Simulation summary

Task: estimate the PBEsol result for ordered W1.5Mo0.5Ru (space group P4/mmm).
Answer: volume per atom 15 Å³ per atom

Task: estimate the PBEsol result for Ca2NiIn (space group P4/mmm).
Answer: volume per atom 23 Å³ per atom

Task: estimate the PBEsol+D3(BJ) result for CsLiZnF6 (space group P312).
Answer: volume per atom 15 Å³ per atom

Task: estimate the MACE-MPA-0 (machine-learned potential) result for NaZn2AlS4 (space group I-42m).
Answer: volume per atom 22 Å³ per atom

Task: estimate the optB88-vdW result for RuRh2In2Ga (space group I4/mmm).
Answer: volume per atom 16 Å³ per atom

Q: What does HSE06 give for calcium silicon nitride (space group Cmce)?
A: The volume per atom is 13 Å³ per atom.
Experimentally, CaSiN2 (Pbca) has a volume of 12.11 Å³/atom (150 K, diffraction).

Task: estimate the PBEsol result for CaCdGe (space group P4/nmm).
Answer: volume per atom 23 Å³ per atom

Task: estimate the PET-OMat-S (machine-learned potential) result for Ca3NbN3 (space group Cmcm).
Answer: volume per atom 17 Å³ per atom

Q: What does r2SCAN give for AgZrZn2 (space group P4/mmm)?
A: The volume per atom is 17 Å³ per atom.

Q: What does SevenNet-l3i5+D3(BJ) (machine-learned potential) give for AlFBrI (space group R3m)?
A: The volume per atom is 22 Å³ per atom.

Q: What does mBEEF give for RuPdNi2Si8 (space group P4/mmm)?
A: The volume per atom is 14 Å³ per atom.

Q: What does LAK give for tin(IV) oxide (space group Fddd)?
A: The volume per atom is 14 Å³ per atom.
In experiments on SnO2 (P42/mnm), the volume is 11.92 Å³/atom (diffraction).